Simulation summary

LDA predicts that MgCuInSn [P3m1] has an average volume per atom of 21.0 A^3/atom.
WC predicts that MgPd3Ni2 [P-3m1] (remark: doubtful: it includes the strain energy of another functional's geometry) has an E_form of -0.19 eV/atom.
HSEsol predicts that Ti2Pd2GeSi [R3m] (-1.2% biaxial strain in the (0001) plane) has a computed Eg (direct) of 1.683 eV.
r²SCAN gives Ag4TeS7 [P1] ((001) plane strained biaxially by +2.4%) a distance from Te to its farthest first-shell neighbor of 2.407 Å and a lattice strain Δd/d0 of the (001) planes of -2.065 %.
r²SCAN predicts that CdHfN2 [R-3m] has a computed Eg (direct) of 2.578 eV.
HSE12 gives AuIn3As2Te2 [P-4m2] (fixed AgIn3As2Te2 cell) a computed Eg (direct) of 0.199 eV.
Measurements on unstrained LaCuSi (P63/mmc) find a volume of 21.41 Å³/atom (diffraction). PET-OMat-S (machine-learned potential) gives LaCuSi [P63/mmc] (-4.5% uniaxial strain parallel to [11-20]) an average volume per atom of 21.1 A^3/atom.
MACE-MPA-0 (machine-learned potential) predicts that V4In3 [P6/mmm] (remark: not the ground state) has an average volume per atom of 18.4 A^3/atom.
r²SCAN gives NaCdPO4 [I-4] ((100) plane strained biaxially by +1.5%) a c-axis length of 7.739 Å, a D_calc of 3.501 g/cm³, an avg. NN distance rNN of 1.744 Å, a minimum first-shell distance around Na of 2.297 Å, a distance from Na to its farthest first-shell neighbor of 2.312 Å and a lattice strain Δd/d0 of the (100) planes of -1.652 %.
HSE06 predicts that MgZn2Se3 [Imm2] has a computed bandgap of 2.78 eV.
r²SCAN predicts that CaSiSeO6 [P312] has an E_form of -2.09 eV/atom.
PBEsol predicts that fluorite-type HgF2 (remark: doubtful: two programs disagree under PBEsol) has a computed bandgap of 0.95 eV.
PBEsol predicts that MoTiSiGe3 [C2] has an E_form of -0.40 eV/atom.
AM05 predicts that Nb2Pt [I4/mcm] (pressure: 12 GPa) (remark: without LO-TO splitting) has a highest optical phonon frequency at Γ of 295 cm-1.
Measurements on unstrained SiC (2H, P63mc) find a band gap of 3.2 eV. HSE06 gives wurtzite SiC (under +3.6% shear between [11-20] and [1-100]) a computed bandgap of 3.08 eV.
r2SCAN+D3(BJ)-ATM predicts that TaTiC2 [P4/mmm] has an average volume per atom of 10.6 A^3/atom.
r²SCAN gives GdOH [P4/nmm] an E_form of -2.40 eV/atom.
PBEsol predicts that InAlSb2 [P3m1] has a computed bandgap of 0.41 eV.
r²SCAN predicts that AlGaAs2O8 [I-4m2] has an E_form of -1.70 eV/atom.
r²SCAN gives LiAsN2 [I-42d] (remark: without LO-TO splitting) a highest optical phonon frequency at Γ of 850 cm-1.
TM gives RbCdIrBr4Cl2 [C2] an average volume per atom of 32.1 A^3/atom.
r²SCAN gives CuSiP2 [I-42d] (fixed CuGeP2 cell) (remark: without LO-TO splitting) a highest optical phonon frequency at Γ of 438 cm-1.
r2SCAN+D3(BJ) predicts that BCl3 [P63/m] (pressure: 4 GPa) has a computed Eg (direct) of 4.897 eV.
MACE-MPA-0 (machine-learned potential) gives TaNb5Te6 [P-62m] (remark: doubtful: it relaxed to a cell whose proportions differ from the given one's by over 8%) an E_form of -0.13 eV/atom.